Cs2PbBrI5 in I4mm by PET-OMAD-S (machine-learned potential) (remark: without LO-TO splitting) → top optical phonon 133 cm-1
Zr3Si3N8 in C2 by r²SCAN (remark: doubtful) → hole mass (harmonic mean over directions) 1.550 m_e
ordered Ba<sub>0.5</sub>Sr<sub>0.5</sub>CrO<sub>3</sub> in Fm-3m, No. 225, (001) in-plane biaxial strain of +3% by PBE (remark: doubtful: differences from other cells or methods may come from unequal k-meshes, smearings or other settings) → largest spin moment on one atom 1.412 μB
w-boron nitride in P6<sub>3</sub>mc, No. 186, (10-10) in-plane biaxial strain of -3% by r²SCAN → energy relative to the unstrained cell 38.47 meV/atom, mean in-plane stress, positive in tension -36.08 GPa
ordered Hf<sub>0.5</sub>Zr<sub>0.5</sub>Se<sub>2</sub> in Pc, No. 7 by PBEsol → mean distance from the Se site to its first shell of neighbours 2.717 Å
TiVSi4 in Amm2, +2.4% biaxial strain in the (010) plane by PBEsol → density of states within about 0.2 eV of the Fermi level 0.518 states/eV per atom, energy relative to the unstrained cell 12.02 meV/atom, mean in-plane stress, positive in tension 6.005 GPa
ordered PbZr<sub>0.5</sub>Ti<sub>0.5</sub>O<sub>3</sub> in Pmm2, No. 25, (001) in-plane biaxial strain of -0.5% by MACE-MPA-0 (machine-learned potential) (remark: doubtful: it relaxed to a cell whose proportions differ from the given one's by over 8%; without LO-TO splitting) → top optical phonon 745 cm-1
ordered Hf<sub>0.2</sub>Zr<sub>0.6</sub>Ti<sub>0.2</sub>N in Cm, No. 8 by PBE → density of states within about 0.2 eV of the Fermi level 0.359 states/eV per atom
BaLaAlO<sub>4</sub> in I4mm, No. 107 by SevenNet-l3i5 (machine-learned potential) (remark: doubtful: it relaxed to a cell whose proportions differ from the given one's by over 8%; without LO-TO splitting) → top optical phonon 585 cm-1
ordered TiSe<sub>1.5</sub>S<sub>1.5</sub>, isolated sheet, with the lattice vectors of Hf<sub>2</sub>Se<sub>3</sub>S<sub>3</sub> by r2SCANh (remark: doubtful: the step to a band edge, which was taken from another method's bands, may not hold here) → calculated band gap 1.1 eV
MoSe<sub>2</sub> (molybdenum diselenide), isolated sheet, biaxial strain ε<sub>∥</sub> = -1% by LDA → energy relative to the unstrained cell 3.011 meV/atom, mean in-plane stress, positive in tension -1.564 N/m
zinc-blende gallium arsenide by PBE → shear modulus (Hill average) 40.52 GPa, Young's modulus (Hill average) 99.42 GPa, elastic constant C11 99.11 GPa, elastic constant C12 41.44 GPa, elastic constant C44 50.89 GPa; vs expt.: shear modulus = 48.7 GPa, Young's modulus = 117 GPa, C11 = 118.77 GPa (β-ZnS type, single crystal, 298 K), C12 = 53.5 GPa (293 K), C44 = 59.6 GPa (zincblende)
Hf<sub>4</sub>CN in I-4m2, No. 119, (001) in-plane biaxial strain of -1.5% by PBEsol → lattice constant a 4.407 Å, lattice constant c 9.479 Å, density 13.35 g/cm³, mean distance to the nearest neighbour 2.208 Å, shortest distance from C to its first shell of neighbours 2.208 Å, longest distance from C to its first shell of neighbours 2.237 Å
KO4I in I41/a by PBE → energy of formation -0.6 eV/atom; vs expt.: formation enthalpy = -467.2 kJ/mol (298 K)
AuAlCl<sub>4</sub> in C2/m, No. 12, at 4 GPa by GLLB-SC → calculated smallest direct gap 3.212 eV
RuFeS<sub>4</sub> in P2/m, No. 10, (010) in-plane biaxial strain of +0.5% by PBE → calculated band gap 0.8 eV
CdZn<sub>2</sub>O<sub>3</sub> in Imm2, No. 44, +1.5% biaxial (001) strain at constant perpendicular cell length by PBEsol → lowest optical phonon at the zone centre (negative if imaginary) 81.10 cm⁻¹
cubic Laves phase ZrNi<sub>2</sub>, at 6 GPa by PBEsol → calculated band gap 0.0 eV
Lu<sub>2</sub>YAlO<sub>6</sub> in I4/m, No. 87 by SevenNet-0 (machine-learned potential) → lowest optical phonon at the zone centre (negative if imaginary) -268.7 cm⁻¹
Fe<sub>2</sub>Nb in P6<sub>3</sub>/mmc, No. 194, with the lattice vectors of Fe<sub>2</sub>Mo by PBEsol → mean distance to the nearest neighbour 2.417 Å, mean distance from the Nb site to its 16 nearest neighbours 2.744 Å
ZrSiO<sub>4</sub> (zirconium silicate) in I-4m2, No. 119, with the lattice vectors of ZrTiO<sub>4</sub> by GW (G0W0 from PBE) → calculated band gap 5.0 eV; vs expt.: unstrained ZrSiO4 (body-centred tetragonal, I41/amd): band gap = 6.5 eV (approximate experimental value)
GeBi<sub>2</sub>Te<sub>4</sub>, isolated sheet by PBEsol → energy of formation -0.2 eV/atom
SnSSe, isolated sheet by GLLB-SC → calculated band gap 1.8 eV
B1 potassium fluoride, (111) in-plane biaxial strain of +2.4% by MACE-MPA-0 (machine-learned potential) → energy relative to the unstrained cell 3.671 meV/atom, mean in-plane stress, positive in tension 1.199 GPa
MnCoPtPd in Pmmm, No. 47 by PBE → energy of formation -0.1 eV/atom
spinel CdAl2S4 in Fd-3m by PBEsol → volume 19 Å³/atom; vs expt.: CdAl2S4 (I-4): volume = 22.82 Å³/atom (diffraction)
chalcopyrite silver gallium sulfide, (001) in-plane biaxial strain of +1% by PET-OMat-S (machine-learned potential) → lowest optical phonon at the zone centre (negative if imaginary) 36.24 cm⁻¹
ordered Ba<sub>0.5</sub>Ca<sub>0.5</sub>HfO<sub>3</sub> in P4mm, No. 99, 67% unlike-species pairs, P4mm ordering by r²SCAN (remark: doubtful: it includes the strain energy of another functional's geometry) → energy relative to the I4mm order -1.445 meV/atom
ordered Si<sub>0.5</sub>Ge<sub>0.5</sub> in P6<sub>3</sub>mc, No. 186, (0001) in-plane biaxial strain of -1.5% by PBE0 → calculated smallest direct gap 1.853 eV
Sc<sub>2</sub>O<sub>2</sub>Se in I4/mmm, No. 139 by GW (G0W0 from PBE) → calculated smallest direct gap 3.437 eV
Fe<sub>2</sub>CoPd in I4/mmm, No. 139 by PET-OMat-S (machine-learned potential) → lowest optical phonon at the zone centre (negative if imaginary) 118.3 cm⁻¹
MgGeN<sub>2</sub> (magnesium germanium nitride) in R3m, No. 160, (0001) in-plane biaxial strain of -0.8% by PBEsol → energy relative to the unstrained cell 1.722 meV/atom, mean in-plane stress, positive in tension -2.746 GPa